Simulation summary

We ran PBE on Ta2NbSi6 (space group C222) and found that its volume is 14.7 Å³ per atom. When La4Sc3InO12 (space group P-1) is calculated with PBE, the volume is 13.8 Å³ per atom. We ran PET-OMat-S (machine-learned potential) on Li4C2PN3 (space group Amm2) and found that its volume is 14.7 Å³ per atom. When ScTaFe (space group Fmmm) is calculated with PBEsol, the volume is 16.4 Å³ per atom. When PbFBr (space group P4/nmm) is calculated with PBEsol, the volume is 21.6 Å³ per atom. In the lab, PbFBr (P4/nmm) shows a volume of 22.10 Å³/atom (diffraction). We ran CHGNet 0.3.0 (machine-learned potential) on Co2GeSi (space group P21) and found that its volume is 11.6 Å³ per atom. We ran PET-MAD-S 1.6 (machine-learned potential) on BaSi6 (space group Cmcm) and found that its volume is 20.0 Å³ per atom. In experiments on it, the volume is 19.84 Å³/atom (293 K, diffraction). When Al2SbP (space group P-4m2) is calculated with PBEsol, the volume is 24.6 Å³ per atom. When Cu3TaSeS3 (space group R3m) is calculated with PBE, the volume is 21.9 Å³ per atom. When In2ScAlAs4 (space group P3m1) is calculated with PET-MAD-S 1.6 (machine-learned potential), the volume is 27.1 Å³ per atom. When CoPdSi2 (space group P21) is calculated with MACE-MPA-0 (machine-learned potential), the volume is 12.4 Å³ per atom. We ran SevenNet-0 (machine-learned potential) on CaZn2Sb2 (space group P-3m1) and found that its volume is 26.3 Å³ per atom. In the lab, it shows a volume of 25.50 Å³/atom (diffraction).